DFT results

MgZnPI, sheet, +3% uniaxial strain in its plane, at right angles to a shortest lattice vector; HSE06@PBE; calculated VBM–CBM gap 1.73 eV
orthorhombic ordered Ga0.5In0.5N [Pmc21], Pm order with 67% unlike pairs; revPBE; calculated VBM–CBM gap 0.70 eV [observed: Ga0.5In0.5N (alloy, wurtzite, P63mc): band gap 1.75 eV (film, 295 K, optical absorption)]